Calculated properties

ordered In0.5Ga0.5P0.5As0.5 in P3m1 / DFT-PBEsol / cell volume per atom: 24.0 Å³ per atom
GaBP2 in P-3m1 / DFT (r2SCAN) / cell volume per atom: 14.5 Å³ per atom
wurtzite aluminum antimonide in P6_3mc, uniaxial [0001] strain of -1.5% / r2SCAN+D3(BJ) / cell volume per atom: 28.7 Å³ per atom; vs measured: unstrained AlSb (F-43m): volume 28.86 Å³/atom (diffraction)
ordered Hf0.5Zr0.5H2 in Fd-3m / DFT (r2SCAN) / cell volume per atom: 8.9 Å³ per atom
LaYO3 in P3m1 / PET-MAD-S 1.6 (machine-learned potential) / cell volume per atom: 15.0 Å³ per atom
Pb2SnSe2Te in P-3m1 / DFT-PBE / cell volume per atom: 31.1 Å³ per atom
AlGaNP in P3m1, -1% equibiaxial strain in (10-10) / DFT-PBEsol / cell volume per atom: 15.3 Å³ per atom
ordered Hf0.5Zr0.5MoN2 in P-6m2, -2% equibiaxial strain in (0001) / DFT-PBE / cell volume per atom: 10.8 Å³ per atom